3R-ZrCl2 (R3m) by DFT-r2SCAN => lattice parameter a 3.405 Å, length of lattice vector c 20.221 Å; vs observed: a = 3.38 Å (3-layer polytype)
PrPt (Pnma) by RPBE => lattice parameter a 7.516 Å, b 4.674 Å, length of lattice vector c 5.837 Å
antimonselite (Sb2Se3) by SCAN => lattice parameter a 12.359 Å, b 3.996 Å, length of lattice vector c 11.509 Å; vs observed: a = 11.68 Å (300 K, on the paper's own axes)
Br9Cs3Sb2 (P-3m1) by PBE0 => lattice parameter a 8.110 Å, length of lattice vector c 9.859 Å; vs observed: a = 7.902, c = 9.712 Å (layered vacancy-ordered perovskite, 300 K, powder XRD)
Rh3Th (Pm-3m) by AM05 => lattice parameter a 4.062 Å; vs observed: a = 4.148 Å (L1_2)
α-Al2O3 (R-3c) by revPBE+D3 => lattice parameter a 4.776 Å, length of lattice vector c 13.027 Å; vs observed: a = 4.75, c = 12.99 Å (hexagonal, single crystal)
Al2FeO4 (Fd-3m) by optB88-vdW => lattice parameter a 8.185 Å; vs observed: a = 8.12 Å (H1_1 (spinel type), diffraction)
CdCsGdSe3 (Cmcm) by r2SCAN+D4 => lattice parameter a 4.295 Å, b 15.952 Å, length of lattice vector c 11.194 Å; vs observed: a = 4.278, b = 15.832, c = 11.155 Å (153 K, diffraction, on the paper's own axes)